DFT results

PET-OMat-S (machine-learned potential) predicts that cubic Rb<sub>2</sub>Te (space group #225) has a cell volume per atom of 53.1 Å^3/atom.
PBE+D3(BJ) predicts that GeSSe (space group P3m1) has a cell volume per atom of 20.7 Å^3/atom.
PET-OMat-S (machine-learned potential) gives GeSiO4 (space group P21) a cell volume per atom of 16.2 Å^3/atom.
DFT (PBE) predicts that hexagonal LuAlO<sub>3</sub> (space group #194) has a cell volume per atom of 11.7 Å^3/atom.
DFT (PBEsol) gives CuIn2Sn2 (space group I4/mmm) a cell volume per atom of 22.8 Å^3/atom.
MACE-MPA-0 (machine-learned potential) gives tetragonal Sr<sub>2</sub>RuNbO<sub>6</sub> (space group #87) (-1% uniaxial strain along [110]) a cell volume per atom of 13.0 Å^3/atom.
DFT (PBE) predicts that hexagonal ReNiP (space group #189) has a cell volume per atom of 12.1 Å^3/atom.
PET-OMAD-S (machine-learned potential) gives TiNbN2 (space group P4/mmm) (-0.5% uniaxial strain along [001]) a cell volume per atom of 9.9 Å^3/atom.
PET-OMat-S (machine-learned potential) predicts that monoclinic Rb<sub>2</sub>Au<sub>2</sub>I<sub>5</sub>Cl (space group #8) (-2% biaxial strain in the (100) plane) has a cell volume per atom of 41.5 Å^3/atom.
DFT (PBE) predicts that hexagonal WS<sub>3</sub> (space group #191) has a cell volume per atom of 27.8 Å^3/atom.
DFT (PBE) gives tetragonal PtCuAl<sub>4</sub> (space group #123) (at 6 GPa) a cell volume per atom of 16.3 Å^3/atom.
DFT-LDA predicts that 1T'-TaTe<sub>2</sub> (space group #12) has a cell volume per atom of 25.1 Å^3/atom. When it is measured, the volume is 26.32 Å³/atom (diffraction).